With LDA, we obtain for InAl4N3As2 (I-4m2) (remark: without LO-TO splitting) a highest optical phonon frequency at Γ of 619 cm-1.
With PBEsol, we obtain for ZnS (zinc monosulfide) (P3m1) (remark: without LO-TO splitting) a highest optical phonon frequency at Γ of 339 cm-1. As measured, ZnS (F-43m) has a highest zone-centre phonon of 276.9 cm⁻¹ (inelastic neutron scattering at room temperature).
With HSE06, we obtain for BaSbBiO₆ (P312) (remark: without LO-TO splitting) a highest optical phonon frequency at Γ of 658 cm-1.
With HSE06, we obtain for LaSc₂AlN₄ (Pmmm) (remark: without LO-TO splitting) a highest optical phonon frequency at Γ of 673 cm-1.
With PBEsol, we obtain for BaPtZnIn (R3m) (uniaxial strain ε = -0.75% along [0001]) (remark: without LO-TO splitting) a highest optical phonon frequency at Γ of 186 cm-1.
Calculations on ordered GaTe₀.₂₅Se₀.₂₅S₀.₅ (Cm) with PET-OMAD-S+D3(BJ) (machine-learned potential) (remark: without LO-TO splitting) yield a highest optical phonon frequency at Γ of 339 cm-1.
With r²SCAN, we obtain for TiTe₂ (titanium(IV) telluride) (Fd3̄m) (remark: without LO-TO splitting) a highest optical phonon frequency at Γ of 251 cm-1.
Calculations on Ru2PtGa4 (I4/mmm) with PET-OMat-S (machine-learned potential) (remark: without LO-TO splitting) yield a highest optical phonon frequency at Γ of 248 cm-1.